DFT results

Crystal  Space group  System  Theory  Remark  Result  experiment
C2HN3Cl4  P2_1/m, #11  -  r2SCAN+D3  -  formation energy from the elements -0.05 eV atom⁻¹  -
KTaS3  Cmc2_1, #36  element: K  PBEsol, harmonic  -  softest optical mode frequency at q = 0 in GGA-PBEsol (negative if unstable) 29 cm⁻¹; PBEsol wavenumber of the highest mode at q = 0 with no LO-TO correction 454 cm⁻¹; min ωph(q) over cell-doubling q (PBEsol, < 0 if imaginary) -9 cm⁻¹; maximum lattice vibrational frequency at the PBEsol level 466 cm⁻¹  -
Mn3Br8  C2/m, #12  -  r2SCAN+rVV10  the magnetic order is undecided  highest magnetic moment on any atom 4.36 μ_B; magnetization 0.00 T; abs(P(EF)) 0.0 %; lowest energy among non-FM spin configurations, referenced to FM -3 meV per magnetic atom  -
NbVCl6  Fdd2, #43  -  PBE  -  formation energy from the elements -1.27 eV atom⁻¹  -
Gd3Mg5Ag  P-62m, #189  -  PBE  -  modulus of rigidity 18 GPa; Young's modulus 47 GPa  -
Rb2Sn2O3  I2_13, #199  -  r2SCAN+rVV10  -  net magnetization 0.00 μB per atom  -
TaSbO3  I-4, #82  -  r2SCAN+D4  -  formation energy from the elements -2.24 eV atom⁻¹  -
Rb7Br9  P2/m, #10  -  r2SCAN  -  atomic volume 42.0 Å³/atom  -
Ba2Ni2O5  C2, #5  -  r2SCAN  -  theoretical density 6.28 g/cm³; energy above the convex hull of competing phases 98 meV/atom; cohesive energy of the solid 4.97 eV atom⁻¹  -
ordered Cs0.5Rb0.5SnI3  Imm2, #44  -  HSEsol  -  calculated direct band gap 1.09 eV; theoretical density 4.44 g/cm³; energy above the convex hull of competing phases 14 meV/atom  Cs0.5Rb0.5SnI3 (alloy, Pnma): band gap 1.5 eV (film, photoluminescence peak)
Sr2CuSbO6  P-1, #2  -  r2SCAN  -  net magnetization 0.00 μB per atom  -
LiCo2P2  I4/mmm  -  r2SCAN  the magnetic order is undecided  highest magnetic moment on any atom 0.17 μ_B; magnetization 0.05 T; abs(P(EF)) 23 %; lowest energy among non-FM spin configurations, referenced to FM 3 meV per magnetic atom  -
Sr2LaVO6  Cmc2_1, #36  -  r2SCAN  -  formation energy from the elements -3.25 eV atom⁻¹  -
PdTeI  P4_2/mmc, #131  -  rev-vdW-DF2  -  formation energy from the elements -0.30 eV atom⁻¹  -
RbVCl3  P6_3/mmc, #194  -  PBE+U  -  net magnetization 0.00 μB per atom  -
LuThPt2  Pmmn, #59  -  r2SCAN  -  theoretical density 14.54 g/cm³; energy above the convex hull of competing phases 7 meV/atom; cohesive energy of the solid 6.76 eV atom⁻¹; density of states at the Fermi level 0.60 per eV per atom  -
TaOF3  P2_1, #4  -  HSE06  -  calculated band gap 6.04 eV  -
CsPbLuF6  P2_1, #4  -  PBE  -  theoretical density 6.00 g/cm³; cohesive energy of the solid 4.82 eV atom⁻¹  -
BaIr6P2  P4/mmm, #123  -  r2SCAN  -  net magnetization 0.00 μB per atom  -
Hg3SO4  P-1  -  HSE06  -  calculated direct band gap 2.78 eV  -
TlC4N3  P-1, #2  -  r2SCAN  -  atomic volume 18.9 Å³/atom  -
CsTh2Te6  Amm2, #38  -  HSE06  -  calculated band gap 0.00 eV  -
Ba2SrTeO6  R-3  -  HSEsol  -  calculated direct band gap 5.74 eV; theoretical density 6.33 g/cm³; energy above the convex hull of competing phases -54 meV/atom  -
Sr2CrO3  Immm, #71  -  r2SCAN  -  theoretical density 5.16 g/cm³; cohesive energy of the solid 5.29 eV atom⁻¹  -